First-principles data

formula & space group & case & measured & method & remark & result \\
\hline
HfSiC2 & #156 & applied [1-100]–[0001] shear of +2.25% & - & HSE06@PBE & - & calculated band-gap energy 1.85 eV \\
TiBr3 & - & sheet, -1.5% biaxial strain in its plane & - & LDA & - & work function 4.98 eV \\
SnSi2O6 & #5 & +2.4% (100) biaxial strain & - & PBEsol & - & a-axis lattice constant 9.036 angstrom; b-axis length 4.988 angstrom; lattice constant c 5.823 angstrom; ρ 3.428 g cm⁻³; average distance from each atom to its closest neighbor 1.665 angstrom; d_min(O–first shell) 1.628 angstrom \\
antifluorite lithium telluride & - & pressure: 4 GPa & Li2Te (Fm-3m) at ambient pressure: volume 22.93 Å³/atom (diffraction) & r2SCAN & - & average volume per atom 20.5 A^3/atom \\
ordered Ba0.5Sr0.5NbO3 & #123 & - & - & PBE & - & ρ 6.147 g cm⁻³; average distance from each atom to its closest neighbor 2.212 angstrom; a-axis lattice constant 5.789 angstrom; lattice constant c 4.085 angstrom; mean Nb-site bond distance (CN = 6) 2.045 angstrom \\
Ge2Bi2Te5 & #160 & +2.25% (0001) biaxial strain & - & rev-vdW-DF2 & - & strain energy 6.287 meV atom⁻¹; mean biaxial stress (tension positive) 1.478 GPa \\
In3PAs2 & #119 & - & - & GFN1-xTB (tight binding) & - & c44 21.44 GPa; Poisson's ratio (Voigt–Reuss–Hill average) 0.366; HV (empirical estimate) 2.546 GPa; longitudinal acoustic velocity (polycrystalline average) 3.887 km/s; speed of sound (shear waves, polycrystal) 1.787 km/s; elastic Debye temperature θD 198.5 K \\
Sc6InAlN8 & P-42m & - & - & PBEsol & - & electron band mass 0.38 mₑ \\
CdZnS2 & P3m1 & +1.5% uniaxial strain along [1-100], other dimensions held & - & PBE & - & mh* (harmonic average over directions) 0.406 mₑ; strain energy 1.068 meV atom⁻¹; stress along the uniaxial loading direction (positive for tension) 1.276 GPa \\
ordered CuS0.5Se0.5 & #156 & uniaxial strain ε = -1% along [11-20] & - & rev-vdW-DF2 & - & average DOS within approximately ±0.4 eV of the Fermi level 0.329 states/eV per atom; strain energy 0.387 meV atom⁻¹; stress along the uniaxial loading direction (positive for tension) -0.681 GPa \\
sodium hexafluoroantimonate(V) (NaSbF6) & #225 & uniaxial strain ε = +1.6% along [110] & - & RPBE & doubtful & mh* (harmonic average over directions) 5.301 mₑ \\
Hf3CN2 & #11 & - & - & PET-OMAD-S (machine-learned potential) & without LO-TO splitting & highest Γ-point phonon frequency 634 cm-1 \\
titanium arsenide (TiAs) & #194 & - & - & PBEsol & - & average volume per atom 16.8 A^3/atom \\
Co2Cu2Al & Imm2 & -1% uniaxial strain along [100] & - & PBEsol & - & average DOS within approximately ±0.2 eV of the Fermi level 0.650 states/eV per atom; spin polarization near the Fermi level -40.82 %; maximum local spin moment 1.585 Bohr magnetons; strain energy 0.659 meV atom⁻¹ \\
zinc telluride (ZnTe) & #181 & +1.5% (0001) biaxial strain & - & LDA & - & wavenumber of the lowest-lying optical phonon at the Brillouin zone centre (negative if imaginary) 41.65 cm-1 \\
Ti3Pt3GeSi2 & P-6 & - & - & PW91 & - & average volume per atom 15.5 A^3/atom \\